DFT results

HSE06 gives RhAg4 [#87] (ε_[001] = +1.2%, uniaxial) a calculated VBM–CBM gap of 0.0 eV. DD-RSH-CAM+SOC predicts that MgHgZn2S4 [#160] has a calculated VBM–CBM gap of 2.4 eV. r2SCAN gives Ti2SnC [#160] a volume per atom of 15 Å³/atom. PBEsol gives MoRu3 [#194] (constrained to the MoCo3 lattice) (remark: without LO-TO splitting) a highest optical phonon frequency at Γ of 394 1/cm. rigid-ion Morse (force field) predicts that LiFeZrSnO6 [R3] (remark: not the ground state) has a Θ_D (elastic) of 550.5 K. HSE06 predicts that CdBr3 [#5] has a calculated direct gap E_g,dir of 3.679 eV. CHGNet 0.3.0 (machine-learned potential) gives PbSnSSe [#160] (ε_[1-100] = +0.8%, uniaxial) a volume per atom of 27 Å³/atom. HSE06 predicts that Cd2Be3S2Te3 [R3m] has a calculated VBM–CBM gap of 1.0 eV. CHGNet 0.3.0 (machine-learned potential) predicts that SrCaLa4In2N2 [I4/mmm] (remark: without LO-TO splitting) has a highest optical phonon frequency at Γ of 246 1/cm. LDA predicts that VRu2Si [Fm-3m] (at 7.5 GPa) (remark: not the ground state; without LO-TO splitting) has a highest optical phonon frequency at Γ of 326 1/cm. r2SCAN predicts that Al2SbAs [#115] (superlattice with a 1 + 1 repeat) has an enthalpy of formation of -0.4 eV per atom. vdW-DF2 predicts that In2GaP3 [#119] ((001) plane strained biaxially by -2.25%) (remark: doubtful: the gap is so narrow that the bands may be crossed or inverted) has a calculated direct gap E_g,dir of 0.059 eV. AM05+SOC predicts that Mg4LaCd [#123] has a density of states within about 0.2 eV of the Fermi energy of 0.529 states/eV per atom. r2SCAN+rVV10 gives YNi2B2C [#139] ((100) plane strained biaxially by +1.2%) a calculated VBM–CBM gap of 0.0 eV. In the lab, unstrained YNi2B2C (I4/mmm) shows a band gap of 0 eV (a metal, no gap). rVV10 predicts that Sn2SiS2Se4 [#156] (under 2 GPa pressure) has a lowest Γ-point phonon frequency excluding acoustic modes (imaginary reported as negative) of 25.89 1/cm. SCAN0 predicts that LiMgSeI [#160] has a volume per atom of 28 Å³/atom. HSE06 gives Sc4InAl [#187] (remark: without LO-TO splitting) a highest optical phonon frequency at Γ of 282 1/cm. HSE06 predicts that Al3NiPt4 [#139] (remark: doubtful: the cell and its end members may not have kept one structure) has an E_mix (ref. NiPt and AlPt, both P4/mmm) of -67.90 meV/atom. r2SCAN predicts that Y2O2S [#194] has a density ρ of 4.864 g/cc, a mean nearest-neighbor separation of 2.384 Å, an a of 3.780 Å, a c lattice constant of 13.35 Å and a mean bond length between the Y site and its 4 nearest neighbours of 2.268 Å. As measured, Y2O2S (P-3m1) has a density of 4.9 g/cm³ (Tb-activated phosphor). PET-MAD-S 1.6 (machine-learned potential) gives SrAg2PbS4 [I-42m] (+1.5% uniaxial strain along [100], other dimensions held) a lowest Γ-point phonon frequency excluding acoustic modes (imaginary reported as negative) of 53.99 1/cm. PBEsol predicts that Sn3Ge2C [I-4m2] (-2% uniaxial strain along [001]) has a density of states within about 0.2 eV of the Fermi energy of 0.161 states/eV per atom, an E(ε) − E(0) of 2.019 meV/atom and an axial stress under uniaxial loading (tensile positive) of -1.322 GPa. PBEsol predicts that Na2MgSiS4 [#121] (remark: without LO-TO splitting) has a highest optical phonon frequency at Γ of 508 1/cm. SevenNet-0 (machine-learned potential) gives Na2PbOTe [P4/mmm] a volume per atom of 23 Å³/atom. r2SCAN gives HfZrCN [#51] a volume per atom of 12 Å³/atom.